Calculated properties

Q: What does B3LYP give for hexagonal As2 In2 Sr1 (space group P6_3/mmc, No. 194)?
A: The elastic constant C33 is 85.6 GPa, the elastic constant C44 is 28.3 GPa and the elastic constant C66 is 32.0 GPa.

Task: estimate the rev-vdW-DF2 result for LiIn (space group Fd-3m).
Answer: bulk modulus 34 GPa
As measured, LiIn (Fd-3m) has a bulk modulus of 39 GPa (NaTl type).

Task: estimate the PBE+D3 result for zinc-blende AlAs (space group F-43m, No. 216).
Answer: highest phonon at Γ with LO-TO splitting 394 cm⁻¹ and LO phonon at Γ 394 cm⁻¹
When it is measured, the zone-centre LO phonon is 404 cm⁻¹ (300 K).

Task: estimate the rev-vdW-DF2 result for Ba5Ta4O15 (space group P-3m1).
Answer: formation energy -3.23 eV/atom

Task: estimate the GGA-PBE result for monoclinic Nb1 Se3 (space group P2_1/m, No. 11).
Answer: lattice constant a 10.830 Å, lattice constant b 3.508 Å, lattice constant c 16.081 Å and cell angle β 111.13 degrees

Task: estimate the r2SCAN+rVV10 result for Pt (space group Fm-3m).
Answer: lattice constant a 3.925 Å
As measured, it has a = 3.92 Å (cubic).

Task: estimate the LAK result for rhombohedral TiF3 (space group R-3c, No. 167).
Answer: net magnetic moment 0.25 μB/atom

Task: estimate the HSE06 hybrid DFT result for wurtzite ZnS (space group P63mc).
Answer: lattice constant a 3.835 Å and lattice constant c 6.276 Å
In experiments on ZnS (P63mc), a = 3.819, c = 6.246 Å (wurtzite).

Q: What does BLYP give for rock-salt PbSe (space group Fm-3m, No. 225)?
A: The volume is 32.1 Å³/atom.
Measurements on it find a volume of 28.67 Å³/atom (298 K, diffraction).

Q: What does SCAN give for tetragonal TlSe?
A: The formation energy is -0.29 eV/atom.
Measurements on it find a formation enthalpy of -14.57 kcal/mol (298 K).

Task: estimate the DFT-LDA result for LaCuOS (space group P4/nmm).
Answer: formation energy -2.23 eV/atom

Task: estimate the RPBE result for RbC8 (space group Fddd).
Answer: volume 14.3 Å³/atom